r²SCAN run on NaLi3Rh2O6 (space group C2/m) (remark: the magnetic order is undecided) finished: net moment = 0.17 μB/atom
r2SCAN+rVV10 run on cesium magnesium iodide Cs3MgI5 (space group I4/mcm), (111)-oriented surface finished: surface energy = 0.23 J/m2
r²SCAN run on Mg4B6O13 (space group I-43m) finished: mean electron mass = 0.63 m_e
HSE06+TS (on r2SCAN+rVV10's structures) run on cadmium palladium telluride CdPd2Te6 (space group R-3), scheme: MBD-FI, parts: layers finished: exfoliation energy in HSE06+TS = 41.1 meV/Å²
r²SCAN run on Cu4Mg7InAl4Se16 (space group P-4) finished: energy of formation = -1.01 eV/atom
r²SCAN run on Gd3O(CO3)3(OH) (space group C2) (remark: the magnetic order is undecided) finished: largest atomic moment = 6.84 μB, magnetisation = 0.00 T, lead of parallel spins over the best other order = 0.0 meV per magnetic atom
r2SCAN+rVV10 run on TaNb3Pt4In3Ga (space group I222) finished: volume = 19.5 Å³/atom
r²SCAN run on Ta3V2Si3C (space group P63/mcm) finished: density = 10.26 g/cm³, energy above competing phases = -40 meV/atom, cohesive energy = 6.79 eV/atom, states at Fermi level = 0.52 per eV per atom
r²SCAN run on Sc2Hf3Pt3Cu2Sn5 (space group C2), (31-2)-oriented surface (remark: may be polar) finished: surface energy = 1.84 J/m2
r²SCAN run on GdAl23GeSi5O48 (space group Pm) finished: cohesive energy = 6.36 eV/atom
r²SCAN run on yttrium molybdenum oxide Y2Mo4O15 (space group P21/c) finished: net moment = 0.00 μB/atom
HSE06 run on Na2MgAl10O16F2 (space group P3m1) finished: calculated band gap = 5.68 eV
HSE06 with spin-orbit coupling, spins along c run on MnVW4Se12 (space group P-6), spins: c finished: band gap by HSE06 with spin-orbit coupling = 0.46 eV, inversion energy by HSE06 (negative if inverted) = 0.47 eV
HSE06 run on magnesium beryllium telluride Mg2BeTe3 (space group Cmc21) finished: calculated least direct gap = 3.56 eV, calculated band gap with spin-orbit coupling = 3.18 eV
HSE06 run on strontium vanadium oxide Sr3V2O8 (space group R-3) finished: calculated least direct gap = 5.50 eV; vs experimental value: Sr3V2O8 (R-3m): band gap 3.45 eV (powder, 295 K, UV-visible diffuse reflectance)
r²SCAN run on Sn5Sb2Te8 (space group I4/mmm) finished: volume = 32.7 Å³/atom
HSE06 run on TlSbF6 (space group R-3) finished: calculated band gap = 5.69 eV
r2SCAN, averaged at 300 K, over all directions run on SiC (space group Pbam) finished: mean hole mass = 0.92 mₑ; vs experimental value: SiC (6H, P63mc): hole mass 1 m_e
r2SCAN+rVV10 run on K12Hg2BiTe5 (space group R3m), neutral Te vacancy finished: change of the net moment by a vacancy = 0.00 μB
r²SCAN run on GeTa2O6 (space group P-1) finished: energy of formation = -2.69 eV/atom
r²SCAN run on Ti2Nb2Pt5 intermetallic (space group I4mm) (remark: the magnetic order is undecided) finished: largest atomic moment = 0.56 μB, magnetisation = 0.05 T, size of the spin polarisation at Fermi level = 4 %, lead of parallel spins over the best other order = 1 meV per magnetic atom
HSE06 run on Ca2LaGa3ZrSi2O14 (space group C2) finished: net moment = 0.00 μB/atom
r²SCAN run on actinium rhodium oxide AcRhO3 (space group Pnma) finished: volume = 13.1 Å³/atom
r²SCAN run on cobalt iron nitride CoFe5N6 (space group C2), (11-2)-oriented surface finished: surface energy = 1.42 J/m2